DFT results

| Crystal | Symmetry | System | Theory | Remark | Volume [Å³ per atom] | observed |
|---|---|---|---|---|---|---|
| monoclinic Co4Ni3Cu | P2/m | -1% axial strain in the [010] direction | SevenNet-l3i5 (machine-learned potential) | - | 10.9 | - |
| rhombohedral Ba2PtCu | R3m | - | PBEsol | - | 34.9 | - |
| tetragonal Pb2Cd3SeTe4 | I4mm | at 4.5 GPa | PBEsol | - | 26.7 | - |
| triclinic ordered AgGaS0.5Te1.5 | P1 | P1-type order, 58% pairs of dissimilar atoms | PET-OMAD-S (machine-learned potential) | - | 27.7 | - |
| W2Mo2S5Te3 | P3m1 | -0.8% uniaxial strain along [11-20] | BEEF-vdW | - | 21.7 | - |
| Mg3ZnS4 | P-43m | - | PBEsol | - | 21.6 | - |
| Mg3Sn2ZnO6 | P4mm | at 3 GPa | MACE-MPA-0+D3(BJ) (machine-learned potential) | - | 14.4 | - |
| tetragonal CrN | I4/mmm | biaxially strained by -1% in the (110) plane | PBEsol | - | 8.3 | unstrained CrN (Fm-3m): volume = 8.92 Å³/atom (diffraction) |
| monoclinic Pt3Ni5Ge3Si5 | Cm | at 9 GPa | LDA | - | 12.7 | - |
| orthorhombic Li5NI2 | Immm | - | PET-OMAD-S+D3(BJ) (machine-learned potential) | - | 18.4 | - |
| cubic Mg6MnO8 | Fm-3m | -0.5% axial strain in the [001] direction | PBEsol | - | 9.7 | - |
| monoclinic Ca2Ag2PbSn3 | Cm | at 0.5 GPa | PBEsol | - | 24.6 | - |
| Y4LuP5 | I4/m | - | r2SCAN | - | 22.6 | - |
| Mg2Cd2S3Se | Amm2 | - | r2SCAN | - | 24.8 | - |
| TiSi2-type TiGe2 | - | +3% axial strain in the [010] direction | PET-MAD-S 1.6 (machine-learned potential) | - | 16.3 | unstrained TiGe2 (Fddd): volume = 15.97 Å³/atom (diffraction) |
| cubic Tl2SbBi | F-43m | - | r2SCAN | - | 39.3 | - |
| C2ClNO | P-1 | at 1 GPa | HSE06+D3 | - | 16.7 | - |
| MnRu5Ga4 | P4/mmm | - | PBEsol | - | 13.2 | - |
| cubic HfIr7 | Fm-3m | - | HSEsol | - | 14.3 | - |
| orthorhombic Lu4CO3 | Cmmm | biaxially strained by -3% in the (001) plane | r2SCAN | - | 12.8 | - |
| monoclinic Al2F3 | C2/m | - | PET-MAD-S 1.6 (machine-learned potential) | - | 17.5 | - |
| monoclinic PtNb2S6 | C2/m | - | rev-vdW-DF2 | - | 19.2 | - |
| tetragonal BaYFeNiO5 | P4mm | - | PBEsol | doubtful | 12.0 | - |
| cubic Pb2CrWO6 | Fm-3m | +0.8% axial strain in the [110] direction | CHGNet 0.3.0 (machine-learned potential) | - | 13.1 | - |